Computed values

When VO2(B) is calculated with r2SCAN, the B0 is 172 GPa. In experiments on VO2 (C2/m), the bulk modulus is 129.1 GPa (nanostructure, X-ray diffraction in a diamond anvil cell). When CsTi3O6 (Cm) is calculated with r2SCAN, the calculated density is 3.75 g/cc, the energy above the lowest-energy combination of other phases is 20 meV/atom and the cohesive energy Ec is 6.27 eV atom⁻¹. We ran HSE06 on SrBeI4 (I41/amd) and found that its calculated direct gap Eg^dir is 4.70 eV and its calculated electronic band gap Eg with SOC included is 4.42 eV. When HfTa2C3 (P4/nmm) is calculated with r2SCAN, the calculated density is 13.84 g/cc, the energy above the lowest-energy combination of other phases is 27 meV/atom, the cohesive energy Ec is 8.34 eV atom⁻¹ and the D(EF) is 0.28 per eV per atom. We ran r2SCAN on the (111) surface of Cs2NaYH6 (Fm-3m) (remark: may be polar) and found that its E_surf is 0.52 J/m2. When RbMgAs (P4/nmm) is calculated with r2SCAN, the ΔHf is -0.83 eV atom⁻¹. When BaAgScTe3 (Cmcm) is calculated with r2SCAN+rVV10, the magnetic moment is 0.00 μB per atom. When A15 Mo3Ge is calculated with r2SCAN, the magnetic moment is 0.00 μB per atom. We ran r2SCAN+U on MnFeSnSb2(PO4)6 (R3) and found that its ΔHf is -2.21 eV atom⁻¹. We ran PBEsol on Ti4Os5Si (P4/mmm) and found that its calculated density is 13.89 g/cc, its energy above the lowest-energy combination of other phases is 25 meV/atom and its D(EF) is 0.14 per eV per atom. When Ba2ZnS3 (Pnma) is calculated with HSE06, the calculated direct gap Eg^dir is 3.03 eV and the calculated electronic band gap Eg with SOC included is 2.99 eV. As measured, it has a band gap of 3.18 eV (powder, optical absorption spectrum). When AlSbO3 (R-3) is calculated with HSE06+D3, the ΔHf is -2.26 eV atom⁻¹. We ran r2SCAN on Nb3Co2Au3 (P2/m) and found that its ΔHf is -0.03 eV atom⁻¹. We ran r2SCAN+rVV10 on Pr3NiTe (P21/m) and found that its ΔHf is -0.76 eV atom⁻¹. We ran r2SCAN+rVV10 on Na4MoO4Te(101) surface (P-42m) (against: GaAs) and found that its ionization potential (semilocal DFT) is 4.46 eV and its electron affinity (semilocal DFT) is 1.96 eV. When Si2OSeS2 (P-4n2) is calculated with r2SCAN, the atomic volume is 23.6 Å³ per atom. We ran r2SCAN on Cu2ZnTiO4 (P2/m) and found that its calculated density is 5.52 g/cc, its energy above the lowest-energy combination of other phases is 51 meV/atom and its cohesive energy Ec is 4.97 eV atom⁻¹. When LiTa3Os4 (Im-3m) is calculated with r2SCAN, the calculated density is 17.91 g/cc, the energy above the lowest-energy combination of other phases is 72 meV/atom, the cohesive energy Ec is 7.57 eV atom⁻¹ and the D(EF) is 0.22 per eV per atom. We ran HSE06 on RaO2 (I4/mmm) and found that its calculated direct gap Eg^dir is 4.07 eV. We ran r2SCAN+rVV10 on BiMnSbS4 (P21) and found that its maximum local magnetic moment is 4.28 μB, its magnetization is 0.00 T and its ferromagnetic stabilization energy relative to the lowest competing magnetic order is -16.2 meV per magnetic atom. When YUO4 (R-3m) is calculated with r2SCAN, the magnetic moment is 0.00 μB per atom. When Cu(NO3)2(101) surface (I41/a) is calculated with r2SCAN+U+rVV10 (remark: may be polar), the E_surf is 0.20 J/m2. We ran r2SCAN on ZrMnAl(110) surface (Imma) and found that its E_surf is 1.91 J/m2. We ran r2SCAN on SrCaEr6Ir14Si14 (P4mm) and found that its atomic volume is 16.8 Å³ per atom.